DFT results

Crystal, Space group, System, Functional, Remark, Result, experimental value
Al2SiO5, Cmcm, constrained to the Al2TiO5 lattice, HISS, -, computed lowest direct bandgap 7.834 eV; hole conductivity effective mass (directional harmonic mean) 1.739 m_0, "unstrained Al2SiO5 (Pnma): band gap 9.1 eV (single crystal, XPS valence edge plus core-level electron energy loss onset)"
ordered Mg0.5Zn0.5MoN2, P-3m1, -, r2SCAN+rVV10, -, computed lowest direct bandgap 1.971 eV, -
CsRbAg6Te4, C2/m, -0.8% uniaxial strain along [001], mBEEF, -, computed lowest direct bandgap 2.613 eV, -
LuInPbCl6, P312, -, DFT-HSE06, -, computed lowest direct bandgap 4.726 eV, -
sulfur, P2_1/c, -, HSE03, -, computed lowest direct bandgap 3.139 eV, -
SbNbO4, C2/c, -, DFT-PBEsol, -, computed lowest direct bandgap 2.020 eV, "SbNbO4 (Pna21): band gap 3.1 eV (powder, diffuse reflectance)"
ZrOS, P4/nmm, on the lattice of UOS, HSEsol, -, computed lowest direct bandgap 1.953 eV, -
CsMgZn3As3, Pmm2, on the lattice of CsCdZn3As3, WC, doubtful: the gap is so narrow that the bands may be crossed or inverted, computed lowest direct bandgap 0.135 eV, -